crystal  space group  case  experiment  functional  net magnetic moment μ [μ_B/atom]
GeMnO3 ilmenite  -  -  -  r2SCAN meta-GGA  0.00
Heusler Co2GeMn  -  (001) plane strained biaxially by -4.5%, remaining dimensions unchanged  unstrained Co2GeMn (Fm-3m): saturation moment per atom = 1.245 μB (5 K, SQUID magnetometry)  r2SCAN meta-GGA  1.25
Ir3Co2  I4/mmm  -  -  r2SCAN meta-GGA  0.90
MnNiPtSc  F-43m, No. 216  -  -  MS2  1.28